Relaxed structures from a DFT study of Ni on Ti's site in PbTiO3 (P4mm)

They can include metastable forms and reference structures, such as a clean host or a free molecule. Learned potentials proposed many of the starting structures, and made any amorphous part.

A periodic cell (NiO69Pb23Ti22, charge -3, atomic moments summing to 1 μB), relaxed in r2SCAN:
115
Lattice="-11.5269 3.8423 0 0 -11.5269 4.4826 -3.8423 7.6846 8.9651" pbc="T T T"
Pb -11.496 3.862 0.127
O -9.602 -0.026 1.645
O -9.654 3.721 1.637
O -3.858 -1.958 1.666
O -5.758 -0.024 1.67
O -1.957 -0.047 1.69
O -11.549 1.857 1.699
O -7.679 1.89 1.721
O -3.849 1.879 1.666
Ti -9.607 -1.928 2.12
Ti -5.772 -1.936 2.14
Ti -1.931 -1.946 2.131
Ti -9.612 1.89 2.15
Ti -5.763 1.911 2.143
Ti -1.933 1.891 2.15
Ni -10.053 5.286 2.75
O -9.595 -5.756 3.817
O -5.731 -5.773 3.881
O -1.939 -5.755 3.904
O -9.607 -1.885 3.87
O -5.755 -1.918 3.893
O -1.942 -1.95 3.891
O -9.631 1.898 3.92
O -5.746 1.889 3.903
O -1.921 1.872 3.922
O -9.483 5.917 4.39
Pb -11.509 3.845 4.55
Pb -3.841 -7.698 4.61
Pb -3.87 -3.855 4.612
Pb -11.543 -0.024 4.613
Pb -7.686 -0.031 4.599
Pb -3.833 -0.017 4.597
Pb -3.835 3.834 4.598
Pb -7.722 3.889 4.583
Pb -7.777 -7.575 4.714
Pb -11.414 -3.951 4.715
Pb -7.801 -3.971 4.761
O -11.627 -5.831 6.123
O -9.6 0.006 6.148
O -5.707 -7.71 6.229
O -1.932 -7.698 6.217
O -7.536 -5.785 6.198
O -3.827 -5.771 6.158
O -5.721 -3.833 6.243
O -1.962 -3.843 6.179
O -9.622 -3.698 6.186
O -11.547 -1.867 6.216
O -7.667 -1.879 6.238
O -3.842 -1.916 6.17
O -5.742 -0.002 6.157
O -11.542 1.875 6.227
O -7.684 1.908 6.161
O -3.846 1.921 6.159
O -13.483 3.826 6.224
O -9.613 3.803 6.176
O -5.754 3.831 6.165
O -11.557 5.744 6.191
O -13.449 7.671 6.164
O -7.645 5.747 6.262
Ti -9.606 5.758 6.543
Ti -1.923 -5.773 6.637
Ti -5.76 -1.924 6.649
Ti -9.612 1.903 6.62
Ti -5.773 1.917 6.603
Ti -13.453 5.752 6.624
Ti -5.75 5.758 6.636
Ti -5.75 -5.777 6.681
Ti -9.609 -1.916 6.674
Ti -1.926 -1.929 6.652
O -9.625 5.722 8.347
O -13.467 -1.92 8.396
O -5.726 -1.884 8.406
O -13.471 1.901 8.415
O -9.592 1.907 8.382
O -5.771 1.905 8.362
O -5.747 5.724 8.399
O -13.45 5.768 8.384
O -13.455 9.56 8.366
O -5.772 -5.776 8.466
O -9.618 -1.947 8.457
Pb -7.791 -3.953 8.992
Pb -7.7 3.844 9.047
Pb -11.5 3.865 9.041
Pb -11.444 -3.897 9.061
Pb -3.877 -3.859 9.085
Pb -11.524 -0.028 9.079
Pb -7.682 -0.03 9.089
Pb -3.86 -0.003 9.069
Pb -3.85 3.84 9.067
Pb -11.502 7.69 9.053
Pb -7.696 7.657 9.053
O -3.83 -5.783 10.647
O -3.85 -1.914 10.633
O -13.456 -0.012 10.632
O -9.61 0.005 10.645
O -5.766 -0.002 10.649
O -11.522 1.914 10.616
O -7.688 1.907 10.637
O -3.851 1.92 10.646
O -13.447 3.845 10.613
O -9.611 3.831 10.629
O -5.786 3.815 10.636
O -11.524 5.756 10.628
O -5.741 -3.852 10.688
O -11.524 -1.916 10.664
O -7.688 -1.901 10.682
O -9.614 -3.806 10.769
Ti -13.446 1.92 11.03
Ti -13.434 -1.942 11.095
Ti -9.602 -1.91 11.141
Ti -5.783 -1.942 11.104
Ti -9.606 1.917 11.096
Ti -5.768 1.909 11.116
O -9.596 -1.902 12.901
O -5.792 -1.939 12.858

A periodic cell (NiO69Pb23Ti22, charge -1, atomic moments summing to 2.9 μB), relaxed in r2SCAN:
115
Lattice="-11.5269 3.8423 0 0 -11.5269 4.4826 -3.8423 7.6846 8.9651" pbc="T T T"
Pb -11.471 3.874 0.159
O -3.841 -1.93 1.682
O -9.605 -0.009 1.67
O -5.751 -0.005 1.681
O -1.923 -0.009 1.696
O -11.534 1.89 1.7
O -7.673 1.892 1.699
O -3.833 1.918 1.681
O -9.605 3.78 1.706
Ti -9.606 -1.918 2.129
Ti -5.762 -1.921 2.138
Ti -1.92 -1.927 2.143
Ti -5.755 1.92 2.135
Ti -1.895 1.922 2.141
Ti -9.603 1.927 2.16
O -9.606 -5.767 3.845
O -5.76 -5.761 3.893
O -1.932 -5.756 3.899
O -9.609 -1.908 3.885
O -5.754 -1.912 3.893
O -1.925 -1.92 3.9
O -9.602 1.932 3.929
O -5.756 1.921 3.893
O -1.903 1.924 3.902
O -9.602 5.757 3.995
Pb -7.736 -7.652 4.644
Pb -3.842 -7.684 4.598
Pb -11.475 -3.873 4.644
Pb -7.743 -3.872 4.645
Pb -3.857 -3.839 4.592
Pb -11.531 -0.001 4.593
Pb -7.686 0 4.587
Pb -3.837 0.005 4.582
Pb -3.844 3.846 4.575
Pb -11.484 3.869 4.571
Pb -7.724 3.872 4.572
O -13.443 7.684 6.143
O -5.755 -7.688 6.178
O -1.925 -7.68 6.175
O -11.526 -5.764 6.17
O -7.683 -5.763 6.172
O -3.849 -5.757 6.161
O -9.605 -3.781 6.192
O -5.758 -3.832 6.176
O -1.931 -3.832 6.162
O -11.537 -1.89 6.179
O -7.677 -1.888 6.178
O -3.841 -1.907 6.158
O -9.606 0.009 6.157
O -5.755 0.013 6.155
O -11.527 1.927 6.161
O -7.685 1.927 6.157
O -3.841 1.932 6.152
O -9.604 3.842 6.181
O -5.762 3.849 6.152
O -13.449 3.851 6.155
O -11.523 5.767 6.169
O -7.685 5.766 6.172
Ti -5.787 -5.761 6.622
Ti -1.926 -5.758 6.613
Ti -9.606 -1.925 6.638
Ti -5.764 -1.909 6.613
Ti -1.918 -1.91 6.609
Ti -9.605 1.918 6.612
Ti -5.766 1.934 6.603
Ti -13.446 5.769 6.608
Ti -9.602 5.769 6.62
Ti -5.76 5.766 6.617
Ni -9.606 -5.765 6.663
O -5.776 -5.761 8.384
O -13.447 -1.925 8.371
O -9.603 -1.924 8.408
O -5.766 -1.913 8.371
O -13.448 1.93 8.369
O -9.601 1.915 8.372
O -5.768 1.927 8.362
O -13.449 5.768 8.365
O -9.6 5.762 8.379
O -5.769 5.751 8.373
O -13.445 9.587 8.356
Pb -11.488 -3.861 9.055
Pb -7.726 -3.861 9.057
Pb -3.854 -3.843 9.055
Pb -11.523 -0.005 9.058
Pb -7.684 -0.003 9.07
Pb -3.852 0.01 9.058
Pb -11.522 3.85 9.058
Pb -7.681 3.839 9.07
Pb -3.843 3.851 9.072
Pb -11.522 7.695 9.072
Pb -7.668 7.685 9.077
O -3.84 -5.765 10.632
O -5.762 -3.845 10.639
O -11.521 -1.921 10.635
O -7.685 -1.918 10.648
O -3.848 -1.921 10.618
O -13.446 -0.007 10.62
O -9.605 0.003 10.645
O -5.766 -0.001 10.641
O -11.523 1.924 10.622
O -7.687 1.919 10.648
O -3.847 1.92 10.642
O -13.45 3.847 10.621
O -9.604 3.842 10.642
O -5.771 3.834 10.646
O -11.525 5.763 10.641
O -9.603 -3.836 10.666
Ti -13.442 -1.926 11.083
Ti -9.604 -1.913 11.11
Ti -5.765 -1.926 11.1
Ti -13.449 1.92 11.059
Ti -9.609 1.924 11.103
Ti -5.765 1.918 11.111
O -9.596 -1.925 12.865
O -5.767 -1.93 12.855

A periodic cell (NiO69Pb23Ti22, charge +1, atomic moments summing to 1 μB), relaxed in r2SCAN:
115
Lattice="-11.5269 3.8423 0 0 -11.5269 4.4826 -3.8423 7.6846 8.9651" pbc="T T T"
Pb -11.461 3.911 0.188
O -3.819 -1.905 1.698
O -9.616 0.016 1.71
O -5.762 0.014 1.69
O -1.893 0.029 1.725
O -7.689 1.924 1.716
O -3.823 1.933 1.727
O -11.502 1.952 1.713
O -9.568 3.913 1.795
Ti -9.609 -1.909 2.129
Ti -5.748 -1.908 2.133
Ti -1.9 -1.905 2.155
Ti -5.756 1.939 2.162
Ti -1.888 1.936 2.202
Ti -9.596 1.965 2.191
O -9.631 -5.798 3.8
O -5.738 -5.798 3.874
O -1.927 -5.776 3.88
O -9.643 -1.927 3.884
O -5.727 -1.892 3.888
O -1.892 -1.892 3.916
O -9.609 1.923 3.945
O -5.751 1.916 3.918
O -1.94 1.945 3.959
Pb -7.716 -3.879 4.454
Pb -7.721 -7.666 4.605
Pb -3.845 -7.67 4.63
Pb -11.511 -3.878 4.604
Pb -3.818 -3.86 4.574
Pb -11.51 -0.03 4.612
Pb -7.685 0.02 4.566
Pb -3.865 -0.025 4.614
Pb -11.551 3.806 4.615
Pb -3.821 3.809 4.604
Pb -7.72 3.938 4.556
O -7.699 -5.736 6.038
O -9.573 -3.862 6.033
O -5.776 -3.852 6.022
O -7.689 -1.94 6.023
O -5.778 -7.661 6.218
O -1.923 -7.688 6.188
O -3.858 -5.745 6.209
O -1.898 -3.85 6.176
O -11.505 -1.949 6.207
O -3.859 -1.945 6.232
O -9.588 -0.026 6.199
O -5.784 -0.026 6.217
O -11.52 1.933 6.156
O -7.684 1.931 6.164
O -3.849 1.92 6.16
O -13.434 3.837 6.171
O -9.598 3.867 6.171
O -5.771 3.864 6.165
O -11.509 5.788 6.173
O -7.684 5.785 6.234
O -13.473 7.689 6.169
O -11.457 -5.716 6.29
Ni -9.538 -5.696 6.486
Ti -1.914 -5.775 6.641
Ti -5.825 -5.723 6.579
Ti -9.561 -1.99 6.572
Ti -5.823 -1.987 6.558
Ti -1.923 -1.936 6.63
Ti -9.588 1.911 6.61
Ti -5.781 1.915 6.613
Ti -13.449 5.774 6.608
Ti -9.617 5.75 6.69
Ti -5.737 5.738 6.661
O -5.985 -5.56 8.34
O -6.063 -2.222 8.314
O -9.402 -2.149 8.336
O -9.169 -5.323 8.398
O -13.439 -1.931 8.393
O -13.41 1.895 8.39
O -9.595 1.924 8.367
O -5.763 1.933 8.37
O -9.622 5.748 8.444
O -13.474 5.751 8.369
O -5.724 5.77 8.413
O -13.45 9.636 8.354
Pb -11.419 -3.886 9.026
Pb -3.869 -3.877 9.011
Pb -7.692 -0.018 9.022
Pb -11.532 0.002 9.054
Pb -3.817 0.048 9.052
Pb -11.507 3.849 9.069
Pb -7.663 3.849 9.082
Pb -3.824 3.88 9.083
Pb -11.533 7.712 9.106
Pb -7.656 7.717 9.11
Pb -7.725 -3.887 9.239
O -3.856 -5.723 10.636
O -5.848 -3.864 10.573
O -7.695 -2.001 10.583
O -3.873 -1.975 10.576
O -11.501 -1.942 10.644
O -13.425 -0.018 10.577
O -9.563 -0.024 10.622
O -5.79 -0.032 10.612
O -11.511 1.899 10.618
O -7.672 1.921 10.626
O -3.849 1.893 10.612
O -13.467 3.834 10.606
O -9.573 -3.842 10.707
O -9.594 3.84 10.663
O -5.741 3.849 10.674
O -11.533 5.762 10.667
Ti -13.453 1.898 11.015
Ti -13.441 -1.925 11.078
Ti -9.628 -1.902 11.139
Ti -5.744 -1.911 11.084
Ti -9.585 1.916 11.083
Ti -5.766 1.922 11.09
O -5.741 -1.934 12.837
O -9.589 -1.894 12.893

A periodic cell (NiO69Pb23Ti22, charge +3, atomic moments summing to 1 μB), relaxed in r2SCAN:
115
Lattice="-11.5269 3.8423 0 0 -11.5269 4.4826 -3.8423 7.6846 8.9651" pbc="T T T"
Pb -11.531 3.811 0.129
O -9.578 -0.008 1.743
O -1.889 0.016 1.723
O -11.514 1.927 1.689
O -7.691 1.952 1.693
O -3.828 1.963 1.712
O -3.849 -1.933 1.769
O -5.786 -0.018 1.764
O -9.626 3.925 1.768
Ti -9.536 -1.964 2.036
Ti -5.82 -1.98 2.047
Ti -5.763 1.919 2.14
Ti -1.839 1.966 2.071
Ti -1.925 -1.927 2.171
Ti -9.595 1.961 2.172
O -9.256 -5.464 3.728
O -6.123 -5.442 3.809
O -6.097 -2.262 3.807
O -9.251 -2.249 3.79
O -1.694 2.13 3.831
O -1.955 -5.739 3.921
O -1.887 -1.971 3.929
O -9.595 1.928 3.926
O -5.789 1.955 3.897
Pb -11.445 -3.894 4.387
Pb -7.681 -0.03 4.524
Pb -11.544 0.064 4.529
Pb -3.79 3.851 4.531
Pb -11.459 3.97 4.514
Pb -3.846 -7.735 4.578
Pb -7.738 -7.604 4.639
Pb -3.846 -3.876 4.565
Pb -3.81 0.004 4.597
Pb -7.65 3.829 4.557
Pb -7.673 -3.874 4.737
O -1.915 -7.7 5.973
O -11.493 -5.717 5.998
O -9.569 -3.874 5.983
O -11.473 -1.983 5.954
O -5.796 -3.863 6.133
O -3.853 -1.956 6.085
O -9.583 -0.051 6.148
O -5.755 -0.032 6.091
O -11.513 1.911 6.142
O -7.674 1.921 6.083
O -3.828 1.937 6.093
O -13.452 3.855 6.121
O -9.599 3.877 6.136
O -5.777 3.852 6.129
O -7.686 5.803 6.122
O -13.37 7.686 6.076
O -5.806 -7.641 6.169
O -3.828 -5.767 6.224
O -7.754 -5.678 6.21
O -1.866 -3.889 6.156
O -7.687 -2.002 6.165
O -11.52 5.79 6.212
Ti -1.831 -5.841 6.488
Ni -9.655 -5.69 6.465
Ti -9.592 1.92 6.548
Ti -9.646 -1.94 6.558
Ti -5.747 -1.916 6.612
Ti -1.903 -1.944 6.56
Ti -5.773 1.939 6.552
Ti -13.458 5.756 6.616
Ti -9.562 5.78 6.645
Ti -5.752 5.781 6.571
Ti -5.721 -5.778 6.671
O -13.081 -2.257 8.242
O -9.825 -2.121 8.31
O -13.476 1.898 8.314
O -9.547 1.906 8.301
O -5.787 1.9 8.311
O -5.754 5.794 8.331
O -5.74 -5.759 8.418
O -10.046 -5.293 8.371
O -5.702 -1.925 8.362
O -13.513 5.811 8.364
O -9.522 5.781 8.397
O -13.443 9.613 8.373
Pb -11.507 3.851 8.854
Pb -7.784 -3.856 9.005
Pb -11.503 -0.043 8.973
Pb -3.878 0.03 9.024
Pb -7.632 3.848 9.033
Pb -3.861 -3.787 9.074
Pb -7.669 0.061 9.097
Pb -3.827 3.848 9.109
Pb -7.67 7.682 9.112
Pb -11.537 7.758 9.054
Pb -11.489 -3.856 9.212
O -11.505 1.953 10.397
O -13.419 3.851 10.432
O -11.517 5.742 10.444
O -9.614 3.837 10.463
O -3.793 -5.781 10.612
O -5.725 -3.832 10.598
O -11.507 -1.998 10.571
O -7.706 -1.927 10.618
O -13.373 0.001 10.627
O -5.78 0.003 10.639
O -9.629 -3.82 10.673
O -3.807 -1.912 10.666
O -9.652 0.017 10.669
O -7.714 1.922 10.677
O -3.821 1.896 10.712
O -5.746 3.839 10.661
Ti -13.369 1.987 10.947
Ti -9.674 1.99 11.009
Ti -13.447 -1.877 11.1
Ti -9.578 -1.879 11.134
Ti -5.77 -1.936 11.076
Ti -5.76 1.925 11.133
O -5.824 -1.956 12.835
O -9.585 -1.908 12.889

A periodic cell (NiO36Pb12Ti11, charge +1, atomic moments summing to 0.9 μB), relaxed in r2SCAN with forces of up to 0.13 eV/Å left:
60
Lattice="7.6846 -3.8423 4.4826 3.8423 7.6846 -4.4826 -3.8423 7.6846 4.4826" pbc="T T T"
Pb 3.829 7.687 -4.352
O 3.847 5.765 -2.779
Ti 5.777 5.77 -2.357
O 1.918 1.915 -0.574
O 1.923 5.729 -0.573
O 5.825 5.824 -0.6
O 1.91 9.628 -0.598
Pb 0.022 3.808 0.113
Pb 3.831 3.821 0.095
Pb 7.677 3.844 0.128
Pb 0 7.68 0.117
Pb 3.862 7.697 0.059
Pb 7.619 7.734 0.108
Pb -0.003 11.518 0.126
Pb 3.835 11.526 0.095
O 1.932 0.018 1.607
O 3.808 1.889 1.591
O 5.742 -0.019 1.674
O 0.061 1.896 1.687
O 7.66 1.907 1.721
O 1.945 3.763 1.67
O 5.741 3.834 1.7
O 9.594 3.843 1.703
O 0.002 5.732 1.667
O 3.842 5.761 1.654
O 7.682 5.775 1.673
O 1.913 7.666 1.679
O 5.753 7.7 1.657
O -0.001 9.59 1.686
O 3.851 9.589 1.662
O 1.931 11.527 1.69
Ni 1.957 1.88 1.887
Ti 5.741 1.898 2.135
Ti 1.938 5.746 2.114
Ti 5.75 5.758 2.134
Ti 9.604 5.763 2.132
Ti 1.924 9.592 2.133
Ti 9.598 1.903 2.15
Ti 5.741 9.608 2.197
O 2.118 1.752 3.663
O 5.742 -1.928 3.895
O 5.678 1.888 3.891
O -1.899 5.711 3.875
O 1.943 5.742 3.871
O 5.758 5.786 3.889
O 1.933 9.587 3.892
O 5.745 9.594 3.951
Pb 3.81 3.791 4.537
Pb 0.003 7.661 4.533
Pb 3.833 7.667 4.608
O 5.748 -0.014 6.13
O 3.811 1.898 6.149
O 0.003 5.739 6.124
O 1.912 3.811 6.162
O 5.755 3.823 6.165
O 3.835 5.746 6.175
O 5.758 7.671 6.187
Ti 5.764 1.905 6.599
Ti 1.917 5.748 6.616
Ti 5.745 5.741 6.624

A periodic cell (NiO36Pb12Ti11, charge +3, atomic moments summing to 0.9 μB), relaxed in r2SCAN with forces of up to 0.10 eV/Å left:
60
Lattice="7.6846 -3.8423 4.4826 3.8423 7.6846 -4.4826 -3.8423 7.6846 4.4826" pbc="T T T"
Pb 3.891 7.729 -4.236
O 3.853 5.759 -2.759
Ti 5.786 5.76 -2.317
O 1.892 1.886 -0.584
O 5.831 5.746 -0.566
O 1.915 5.779 -0.57
O 1.918 9.598 -0.518
Pb 3.817 3.819 -0.018
Pb -0.019 3.785 0.146
Pb 7.704 3.844 0.118
Pb -0.012 7.646 0.141
Pb 3.817 7.671 0.068
Pb 7.629 7.698 0.125
Pb 3.904 11.479 0.108
Pb 0.032 11.561 0.154
O 3.797 1.943 1.54
O 1.936 3.801 1.535
O 5.718 3.828 1.547
O 3.832 5.737 1.522
O 9.633 3.862 1.744
O -0.011 5.755 1.739
O 1.962 7.648 1.713
O -0.028 9.549 1.691
O 3.866 9.619 1.674
O 1.898 11.52 1.706
O 5.746 0 1.76
O 1.97 0.082 1.775
O 0.093 1.971 1.771
O 7.64 1.951 1.761
O 7.655 5.722 1.805
O 5.749 7.659 1.785
Ni 1.989 1.998 1.971
Ti 5.705 1.975 2.118
Ti 1.965 5.71 2.095
Ti 5.689 5.682 2.106
Ti 1.927 9.587 2.134
Ti 9.572 1.921 2.151
Ti 9.561 5.762 2.21
Ti 5.737 9.552 2.241
O 2.276 2.328 3.722
O 2.166 5.506 3.845
O 5.765 -1.961 3.943
O 5.477 2.208 3.867
O 5.389 5.381 3.855
O 1.932 9.587 3.893
O -1.959 5.758 3.953
O 5.739 9.629 3.993
Pb -0.041 7.694 4.605
Pb 3.795 7.677 4.615
Pb 3.82 3.806 4.749
O 3.804 1.936 6.149
O 1.955 3.807 6.117
O 5.68 3.809 6.147
O 0.021 5.71 6.147
O 3.811 5.689 6.132
O 5.719 -0.001 6.2
O 5.718 7.662 6.195
Ti 5.755 5.762 6.627
Ti 5.767 1.886 6.676
Ti 1.898 5.777 6.668

A periodic cell (NiO36Pb12Ti11, charge +4), relaxed in HSE06 with forces of up to 0.10 eV/Å left:
60
Lattice="7.6846 -3.8423 4.4826 3.8423 7.6846 -4.4826 -3.8423 7.6846 4.4826" pbc="T T T"
Pb 3.832 7.688 -4.326
O 3.906 5.702 -2.974
Ti 5.68 5.745 -2.264
O 2.3 2.237 -0.742
O 2.34 5.344 -0.699
O 2.232 9.876 -0.698
O 5.4 5.408 -0.582
Pb 0.09 11.523 -0.07
Pb 0.1 3.793 -0.046
Pb -0.042 7.675 0.098
Pb 7.685 3.828 0.213
Pb 3.805 7.744 0.156
Pb 7.687 7.68 0.189
Pb 3.833 11.53 0.304
Pb 3.816 3.804 0.389
O 0.074 1.95 1.538
O 0.07 5.699 1.477
O 0.051 9.645 1.474
O 1.973 11.528 1.534
O 1.914 3.76 1.569
O 5.674 3.806 1.708
O 3.767 5.637 1.742
O 5.674 7.675 1.733
O 3.8 9.669 1.702
O 5.664 0.006 1.76
O 7.681 1.891 1.814
O 3.71 1.997 1.792
O 9.708 3.816 1.767
O 7.675 5.747 1.755
O 1.861 0.054 1.92
O 1.905 7.692 1.873
Ti 9.721 1.822 2.09
Ni 1.828 1.99 2.054
Ti 9.69 5.794 2.088
Ti 1.831 5.775 2.2
Ti 5.744 5.763 2.199
Ti 5.754 9.585 2.223
Ti 1.808 9.657 2.174
Ti 5.78 1.896 2.252
O -1.48 5.368 3.733
O 1.457 2.367 3.771
O 5.755 -2.01 3.904
O 1.585 5.503 3.897
O 5.733 5.714 3.909
O 5.731 9.654 3.93
O 1.476 9.973 3.874
O 5.743 1.953 3.962
Pb 3.779 3.804 4.623
Pb -0.102 7.715 4.734
Pb 3.839 7.669 4.69
O 5.76 -0.028 5.984
O 5.764 7.674 5.975
O 1.837 3.819 6.12
O 3.838 1.894 6.238
O 5.876 3.825 6.231
O -0.062 5.684 6.227
O 3.833 5.765 6.223
Ti 5.87 1.843 6.52
Ti 5.844 5.788 6.531
Ti 1.908 5.758 6.674

A periodic cell (NiO36Pb12Ti11, charge +4), relaxed in HSE06 with forces of up to 0.11 eV/Å left:
60
Lattice="7.6846 -3.8423 4.4826 3.8423 7.6846 -4.4826 -3.8423 7.6846 4.4826" pbc="T T T"
Pb 3.827 7.711 -4.346
O 3.899 5.72 -2.981
Ti 5.658 5.787 -2.264
O 2.235 2.161 -0.744
O 2.352 5.377 -0.716
O 2.209 9.854 -0.677
O 5.379 5.443 -0.568
Pb 0.123 3.783 -0.058
Pb 0.093 11.518 -0.07
Pb -0.036 7.66 0.089
Pb 7.695 3.839 0.209
Pb 3.781 7.712 0.24
Pb 7.697 7.672 0.196
Pb 3.855 3.845 0.387
Pb 3.79 11.566 0.388
O 0.065 1.945 1.53
O 1.975 3.788 1.505
O 0.068 5.689 1.486
O 0.045 9.626 1.479
O 1.933 11.541 1.549
O 5.676 -0.007 1.74
O 3.76 1.992 1.732
O 5.691 3.826 1.719
O 7.675 1.898 1.794
O 9.687 3.824 1.751
O 3.784 5.677 1.754
O 7.68 5.767 1.753
O 5.666 7.689 1.75
O 3.76 9.682 1.781
O 1.9 0.019 1.876
O 1.902 7.683 1.895
Ni 1.89 1.966 1.953
Ti 9.721 1.834 2.074
Ti 9.714 5.784 2.101
Ti 5.778 1.892 2.234
Ti 1.834 5.747 2.207
Ti 5.759 5.766 2.206
Ti 5.75 9.588 2.24
Ti 1.798 9.652 2.188
O -1.478 5.358 3.747
O 1.315 2.38 3.839
O 5.758 -1.997 3.882
O 5.741 1.942 3.945
O 1.578 5.476 3.895
O 5.739 5.704 3.92
O 5.729 9.646 3.95
O 1.452 10.012 3.881
Pb 3.87 3.82 4.683
Pb -0.077 7.712 4.696
Pb 3.861 7.683 4.666
O 5.765 -0.027 5.991
O 5.759 7.67 5.987
O 1.834 3.804 6.119
O 5.85 3.807 6.181
O -0.065 5.671 6.225
O 3.832 5.736 6.188
O 3.836 1.887 6.26
Ti 5.882 1.812 6.528
Ti 5.846 5.784 6.525
Ti 1.915 5.765 6.655

A periodic cell (NiO36Pb12Ti11, charge +3, net moment 1 μB), relaxed in HSE06 with forces of up to 0.11 eV/Å left:
60
Lattice="7.6846 -3.8423 4.4826 3.8423 7.6846 -4.4826 -3.8423 7.6846 4.4826" pbc="T T T"
Pb 3.834 7.695 -4.335
O 3.913 5.681 -2.998
Ti 5.678 5.75 -2.29
O 2.283 2.229 -0.761
O 2.344 5.351 -0.732
O 2.173 9.776 -0.7
O 5.399 5.393 -0.61
Pb 0.103 11.509 -0.097
Pb 0.11 3.79 -0.027
Pb -0.034 7.671 0.097
Pb 3.835 7.827 0.143
Pb 7.679 3.822 0.203
Pb 7.695 7.681 0.206
Pb 3.869 11.512 0.339
Pb 3.815 3.817 0.384
O 0.039 1.938 1.521
O 1.941 3.793 1.546
O 0.068 5.699 1.489
O 0.047 9.65 1.461
O 1.997 11.508 1.491
O 5.659 0.009 1.748
O 5.676 3.811 1.694
O 9.701 3.795 1.73
O 3.783 5.661 1.732
O 7.663 5.736 1.721
O 5.694 7.68 1.727
O 7.674 1.888 1.792
O 3.738 1.996 1.772
O 3.775 9.638 1.839
O 1.878 0.003 1.914
O 1.883 7.694 1.854
Ni 1.845 1.98 2.046
Ti 9.72 1.814 2.059
Ti 9.702 5.776 2.073
Ti 5.767 1.897 2.241
Ti 1.851 5.774 2.192
Ti 5.74 5.768 2.186
Ti 1.809 9.646 2.176
Ti 5.741 9.601 2.231
O -1.508 5.413 3.743
O 5.741 -1.971 3.927
O 5.735 1.951 3.949
O 1.655 5.538 3.896
O 5.735 5.718 3.897
O 5.748 9.626 3.942
O 1.455 9.986 3.87
O 1.372 2.405 3.983
Pb 3.728 3.786 4.641
Pb -0.094 7.71 4.721
Pb 3.837 7.667 4.673
O 5.748 -0.024 6.012
O 5.762 7.67 5.952
O 3.839 1.897 6.235
O 5.875 3.831 6.224
O -0.046 5.661 6.196
O 3.835 5.781 6.225
O 1.872 3.848 6.251
Ti 5.869 1.852 6.534
Ti 5.843 5.789 6.516
Ti 1.921 5.765 6.696

A periodic cell (NiO36Pb12Ti11, charge +2), relaxed in HSE06 with forces of up to 0.23 eV/Å left:
60
Lattice="7.6846 -3.8423 4.4826 3.8423 7.6846 -4.4826 -3.8423 7.6846 4.4826" pbc="T T T"
Pb 3.871 7.731 -4.25
O 3.847 5.762 -2.756
Ti 5.778 5.769 -2.313
O 1.895 1.883 -0.63
O 1.91 5.782 -0.599
O 5.807 5.766 -0.603
O 1.905 9.597 -0.558
Pb 3.834 3.823 -0.034
Pb 7.703 3.846 0.14
Pb -0.01 7.644 0.148
Pb 3.817 7.665 0.108
Pb 7.623 7.702 0.131
Pb 3.892 11.486 0.095
Pb -0.009 3.778 0.191
Pb 0.033 11.572 0.194
O 3.794 1.94 1.542
O 1.952 3.791 1.547
O 5.718 3.824 1.546
O 3.837 5.737 1.516
O 5.744 0.003 1.743
O 9.622 3.863 1.741
O 1.963 7.638 1.709
O -0.035 9.542 1.691
O 3.862 9.621 1.684
O 1.886 11.516 1.713
O 1.974 0.095 1.779
O 7.636 1.949 1.766
O 0.096 1.98 1.788
O -0.002 5.744 1.751
O 7.639 5.715 1.807
O 5.741 7.653 1.773
Ni 2.005 2.003 1.972
Ti 5.699 1.981 2.126
Ti 1.987 5.698 2.101
Ti 5.687 5.667 2.119
Ti 1.927 9.58 2.144
Ti 9.573 1.934 2.165
Ti 9.565 5.756 2.213
Ti 5.723 9.545 2.22
O 2.354 2.333 3.706
O 5.459 2.202 3.834
O 5.358 5.359 3.825
O 2.218 5.486 3.81
O 5.76 -1.941 3.888
O -1.961 5.749 3.891
O 1.927 9.563 3.858
O 5.738 9.61 3.931
Pb -0.046 7.698 4.645
Pb 3.806 7.686 4.64
Pb 3.81 3.806 4.803
O 3.798 1.946 6.106
O 1.977 3.808 6.091
O 5.651 3.803 6.11
O 3.809 5.677 6.104
O 5.709 -0.005 6.186
O 0.012 5.715 6.162
O 5.72 7.659 6.195
Ti 5.759 5.762 6.622
Ti 5.775 1.876 6.659
Ti 1.884 5.785 6.656

A periodic cell (NiO36Pb12Ti11, charge +2), relaxed in HSE06 with forces of up to 0.17 eV/Å left:
60
Lattice="7.6846 -3.8423 4.4826 3.8423 7.6846 -4.4826 -3.8423 7.6846 4.4826" pbc="T T T"
Pb 3.849 7.711 -4.288
O 3.837 5.755 -2.781
Ti 5.766 5.788 -2.344
O 1.9 1.897 -0.582
O 1.919 5.809 -0.604
O 5.796 5.776 -0.632
O 1.919 9.581 -0.574
Pb 3.846 3.814 -0.027
Pb 7.676 3.833 0.136
Pb -0.007 7.635 0.146
Pb 3.799 7.641 0.103
Pb 3.902 11.508 0.129
Pb -0.006 3.774 0.182
Pb 7.646 7.617 0.199
Pb 0.043 11.564 0.188
O 3.834 1.903 1.469
O 3.843 5.743 1.53
O 1.954 3.803 1.577
O 5.716 3.831 1.556
O 1.971 0.034 1.687
O 5.75 -0.007 1.737
O 0.059 1.955 1.734
O 9.611 3.854 1.728
O -0.013 5.746 1.748
O 1.965 7.641 1.681
O -0.037 9.539 1.707
O 3.879 9.628 1.668
O 1.894 11.512 1.676
Ni 1.991 1.941 1.83
O 7.637 1.941 1.755
O 7.633 5.731 1.793
O 5.739 7.653 1.815
Ti 5.674 1.965 2.132
Ti 1.979 5.697 2.112
Ti 5.67 5.654 2.141
Ti 1.939 9.585 2.114
Ti 9.56 1.933 2.16
Ti 9.589 5.735 2.195
Ti 5.722 9.543 2.24
O 5.48 2.167 3.838
O 2.412 2.51 3.755
O 5.327 5.326 3.847
O 2.169 5.555 3.824
O 1.971 9.57 3.825
O 5.708 -1.898 3.922
O -1.973 5.707 3.884
O 5.728 9.602 3.954
Pb -0.01 7.678 4.599
Pb 3.794 7.692 4.646
Pb 3.843 3.871 4.883
O 3.785 1.952 6.102
O 5.698 -0.007 6.171
O 1.983 3.844 6.165
O 5.662 3.809 6.157
O 0.017 5.711 6.152
O 3.822 5.702 6.157
O 5.726 7.655 6.221
Ti 5.776 1.865 6.654
Ti 1.868 5.798 6.683
Ti 5.779 5.786 6.662
